Simulation summary

According to hybrid DFT (HSE06), CrPtF6 (P-1) has a net magnetic moment of 0.25 μB per atom. According to DFT (PBEsol), tetragonal Ag8Ga (I4/mmm, #139) has a shear modulus (Hill average) of 28.82 GPa, a Young's modulus (Hill average) of 79.85 GPa, an elastic constant C11 of 173.7 GPa, an elastic constant C12 of 71.96 GPa, an elastic constant C13 of 104.2 GPa and an elastic constant C33 of 138.1 GPa. At the hybrid DFT (HSE06) level, monoclinic Ba2BiTaO6 shows a computed band gap of 3.46 eV. In experiments on Ba2BiTaO6 (R-3), the band gap is 3.2 eV (film, 40 nm, optical absorption). According to hybrid DFT (HSE06), rhombohedral KRbSn2O3 (R-3m, #166) has a volume of 22.6 Å³ per atom. At the DFT (PBEsol) level, monoclinic Ag6AlSn3 (Cm, #8) shows a density of 8.879 g/cm³, a mean distance to the nearest neighbour of 2.825 Å, a lattice constant a of 14.81 Å, a lattice constant b of 3.090 Å, a lattice constant c of 8.546 Å and a β of the conventional cell of 99.80 °. According to DFT (PBEsol), monoclinic FrNa2LiCu2P2 (C2/m, #12) (external pressure of 1 GPa) has a longest distance from P to its first shell of neighbours of 2.441 Å and a change in volume of -6.268 %. At the DFT (PBEsol) level, orthorhombic Ru2AgCu3 (Amm2, #38) (+1.5% strain applied along the [001] axis) shows a volume of 13.2 Å³ per atom. According to EAM (force field), tetragonal Ta8W (I4/mmm, #139) (+5.4% [100]/[001] shear strain) has an energy relative to the unstrained cell of 14.53 meV/atom and a shear stress of 4.864 GPa. At the PET-OMat-S (machine-learned potential) level, trigonal SrRuCoO6 (P-31m, #162) shows a volume of 13.4 Å³ per atom. According to r2SCAN+rVV10, trigonal Ti2ZrSe2Te4 (P3m1, #156) ((0001) in-plane biaxial strain of -1.6%) has a volume of 27.2 Å³ per atom. According to PET-OMat-S (machine-learned potential), monoclinic Fe2Rh3Pt2 (C2/m, #12) (remark: not the ground state) has a volume of 14.1 Å³ per atom. At the DFT (r2SCAN) level, Nb6AlGa (Pm-3) shows a volume of 17.3 Å³ per atom. According to SevenNet-l3i5 (machine-learned potential), Cu2ZnGeS2Se2 (Fmm2) has a volume of 20.7 Å³ per atom. At the DFT (PBEsol) level, Sr2NCl (Fd-3m) shows a mean electron effective mass of 0.47 electron masses. According to DD-PBE0, YScO3 (Pnma) (+1.5% uniaxial strain along [100]) has a computed band gap of 6.52 eV. In the lab, YScO3 (amorphous) shows a band gap of 6.0 eV (film). At the r2SCAN+rVV10 level, IrSn4 (P3121) shows a computed band gap of 0.00 eV. Experimentally, IrSn4 (I41/acd) has a band gap of 0 eV (a metal, no gap).